DFT results

Crystal & Symmetry & Case & Method & Remark & Result & observed \\
\hline
SnCu$_8$ & I4/mmm, No. 139 & - & PET-OMAD-S (machine-learned potential) & - & mean atomic volume 12.4 Å³ per atom & - \\
AuGeP$_2$ & I$\bar{4}$2d, No. 122 & - & GGA-PBEsol & - & lowest q = 0 optical phonon frequency ν$_{opt}$ (minus sign if imaginary) 50.48 1/cm & - \\
ordered In$_{0.8}$Al$_{0.2}$As$_{0.4}$Sb$_{0.6}$ & Imm2, No. 44 & - & GGA-PBEsol & - & mean atomic volume 30.8 Å³ per atom & - \\
Ti2CuAl4 & R3m & - & HSE12 & - & theoretical electronic band gap 0.00 eV & - \\
Sr3Mg2In9 & C2/m & neutral Mg vacancy, 28-atom cell & r²SCAN & - & density of states within about 0.4 eV of the Fermi energy 0.356 states/eV per atom & - \\
Rb2OsCl4Br2 & I4/mmm & (101) surface, 11.6 Å film & r²SCAN & - & surface energy per unit area 0.07 J/m² & - \\
PtCoLa$_2$O$_6$ & P2$_1$/c, No. 14 & neutral oxygen vacancy (site 2 of 3), 40-site supercell & GGA-PBEsol & - & net spin magnetization integrated over the cell 12 μB; highest spin magnetic moment among all atomic sites 2.357 μB & - \\
SnPb$_2$S$_3$(001) & Immm, No. 71 & 12.4 Å thick film & TASK & - & electron affinity 2.12 eV & - \\
PtB & P-3m1 & (10-10) surface, 13.3 Å film & MS-B86bl & doubtful: it includes the strain energy of another functional's geometry & surface energy per unit area 1.61 J/m² & - \\
Cr$_3$Mo$_4$(100) & I4/mmm, No. 139 & 7.5 Å thick film & r2SCAN+rVV10 & - & density of states within about 0.2 eV of the Fermi energy 0.952 states/eV per atom & - \\
V3Mo4 & R-3 & neutral Mo-on-V antisite, 28-atom cell & r²SCAN & - & average outward displacement of the defect's nearest neighbors 0.015 Å; max. displacement of host atoms 0.017 Å & - \\
BaCu4P2 & R-3m & Pb substituting for Cu (6-fold site), 1 in 16 & vdW-DF3-opt2 & - & density of states within about 0.4 eV of the Fermi energy 0.247 states/eV per atom & - \\
BaSr & P-3m1 & (10-10) surface, 7.4 Å film & r2SCAN+SOC & - & surface energy per unit area 0.35 J/m² & - \\
Al$_7$Cu$_2$Sc$_3$ & C2/m, No. 12 & substitutional silicon impurity at the aluminum site (6-fold site), 1 in every 21 substituted & HSE & - & substitutional energy 0.16 eV & - \\
Al$_3$Rh(0001) & P6$_3$/mmc, No. 194 & 15.5 Å thick film & BLYP & doubtful: it includes the strain energy of another functional's geometry & surface energy per unit area 0.78 J/m² & - \\
ZrBaO$_3$ & Imma, No. 74 & - & HISS & doubtful & theoretical largest energy gap near the Fermi level 5.552 eV; theoretical HOMO-LUMO gap 5.552 eV & ZrBaO3 (Pm-3m): optical gap = 4.76 eV (assuming an indirect gap, at an unstated temperature, from a Tauc plot of transmission, on a single crystal) \\
ordered YAl$_{0.5}$Ga$_{0.5}$O$_3$ & P2$_1$/c, No. 14 & - & HSE & - & YGaO$_3$–YAlO$_3$ mixing energy (Pnma endmembers as reference) 3.801 meV per atom & - \\
Pd13Al9 & P-3m1 & In substituting for Al (site 1 of 3), 1 in 18 & r2SCAN+rVV10 & - & density of states within about 0.4 eV of the Fermi energy 0.300 states/eV per atom & - \\
Cu3Au-type InPt$_3$(311) & - & 3.6 Å thick film & r2SCAN+SOC & - & work function Φ 4.79 eV & - \\
WSi$_5$C$_5$N & P1, No. 1 & intermediate pair & HSE & - & density of states within about 0.4 eV of the Fermi energy 0.314 states/eV per atom & - \\
ordered MgMo$_{0.75}$W$_{0.25}$N$_2$ & Imm2, No. 44 & - & GW (G0W0 from r2SCAN) & - & theoretical electronic band gap 1.24 eV & - \\
AlPt$_2$Mg & I4/mmm, No. 139 & - & r²SCAN & - & density of states within about 0.4 eV of the Fermi energy 0.275 states/eV per atom & - \\
AuAgK$_2$S$_2$(100) & C2/m, No. 12 & 12.1 Å thick film & TASK & - & valence band maximum below the vacuum level 3.84 eV & - \\
AuAg4 & R-3m & - & PET-OMAD-S (machine-learned potential) & - & lowest q = 0 optical phonon frequency ν$_{opt}$ (minus sign if imaginary) 42.40 1/cm & - \\